Calculated properties

β-KBH<sub>4</sub>; HSE06; average volume per atom 12.3 Å³/atom [measured: volume = 12.01 Å³/atom (diffraction)]
WAl4 in Cm; r2SCANh; unit-cell edge length a 5.234 angstrom; cell parameter along the b axis 17.676 angstrom; unit-cell edge length c 5.195 angstrom; lattice angle β 99.68 deg
Sn<sub>2</sub>BaS<sub>5</sub> in No. 56; vdW-DF2; ΔE<sub>f</sub> -0.92 eV/atom
InBr in No. 63; BLYP (remark: it relaxed far from the starting structure); average volume per atom 68.7 Å³/atom [measured: volume = 32.67 Å³/atom (diffraction)]
AlH<sub>3</sub> in No. 167; revPBE+D3; unit-cell edge length a 4.273 angstrom; unit-cell edge length c 11.677 angstrom [measured: a = 4.449, c = 11.804 Å (α)]
Ga<sub>4</sub>BaSe<sub>7</sub> in No. 7; r2SCANh; ΔE<sub>f</sub> -1.08 eV/atom
BiTeI in No. 156; r2SCAN0 (remark: the highest polar mode's); ν<sub>TO</sub>(Γ) 157 cm^-1
Lu in No. 194; optB88-vdW; net magnetic moment μ 0.00 Bohr magnetons per atom
MgZn2-type Mn<sub>2</sub>Hf; revPBE; spin moment at the Hf site 0.02 Bohr magnetons; spin moment at the Mn site 1.47 Bohr magnetons
SrB<sub>6</sub> in No. 221; vdW-DF2; unit-cell edge length a 4.218 angstrom [measured: a = 4.198 Å (CaB6 type, 300 K, X-ray diffraction)]
CrOCl in Pmmn; HSE06+D3; bulk modulus K 50 GPa [measured: bulk modulus = 29 GPa (orthorhombic FeOCl-type layered ambient phase, single crystal, single-crystal x-ray diffraction in diamond anvil cell)]
orthorhombic ZnSiN<sub>2</sub> in No. 33, on the r2SCAN structure; G0W0 from r2SCAN; calculated smallest direct gap 5.59 eV
AsSeI in No. 14; PBE0 (remark: it relaxed far from the starting structure); unit-cell edge length a 9.862 angstrom; cell parameter along the b axis 4.385 angstrom; unit-cell edge length c 14.210 angstrom; lattice angle β 135.49 deg
scheelite-type NaIO<sub>4</sub> in No. 88; B3LYP; clamped-ion dielectric permittivity ε(∞) 2.73
In<sub>2</sub>SrAs<sub>2</sub> in No. 194; r2SCAN+rVV10; unit-cell edge length a 4.229 angstrom; unit-cell edge length c 18.130 angstrom [measured: a = 4.222, c = 18.11 Å (hexagonal EuIn2P2 type, single crystal, 200 K, single-crystal X-ray diffraction)]
cubic SnBaO<sub>3</sub> in No. 221; PBE0; clamped-ion dielectric permittivity ε(∞) 4.07 [measured: electronic permittivity = 4.3 (cubic perovskite, single crystal, 300 K, spectroscopic ellipsometry)]
rhombohedral BiI<sub>3</sub> in No. 148; PBE0; calculated smallest direct gap 3.94 eV [measured: smallest direct gap = 1.96 eV (single crystal, spectroscopic ellipsometry)]
Er in No. 194; vdW-DF-cx; stiffness matrix element C33 96.1 GPa; stiffness matrix element C44 29.8 GPa; stiffness matrix element C66 30.2 GPa [measured: C33 = 85.5 GPa (hcp, single crystal, 298 K), C44 = 27.4 GPa (hexagonal, single crystal, 298 K)]
potassium red bronze (Mo<sub>3</sub>KO<sub>9</sub>); r2SCAN; unit-cell edge length a 14.605 angstrom; cell parameter along the b axis 7.658 angstrom; unit-cell edge length c 6.397 angstrom; lattice angle β 92.57 deg
La4FeSb2Se10 in Pbcm; PBE+D3 (remark: D3 may have made this false); unit-cell edge length a 15.573 angstrom; cell parameter along the b axis 7.868 angstrom; unit-cell edge length c 13.693 angstrom [measured: a = 15.596, b = 7.869, c = 13.96 Å (293 K, diffraction, on the paper's own axes)]
rock-salt YbSe in Fm-3m; B3LYP; average volume per atom 27.6 Å³/atom [measured: volume = 26.09 Å³/atom (diffraction)]
Pb4(BO3)2(SO4) in P21/c; r2SCANh; calculated smallest direct gap 4.33 eV [measured: band gap = 4.03 eV (monoclinic)]
orthoferrite SmFeO3 in Pnma; r2SCAN0; average volume per atom 11.5 Å³/atom [measured: volume = 11.63 Å³/atom (diffraction)]
Na<sub>3</sub>Li(SO<sub>4</sub>)<sub>2</sub>·6H<sub>2</sub>O in No. 161; vdW-DF-cx; average volume per atom 9.8 Å³/atom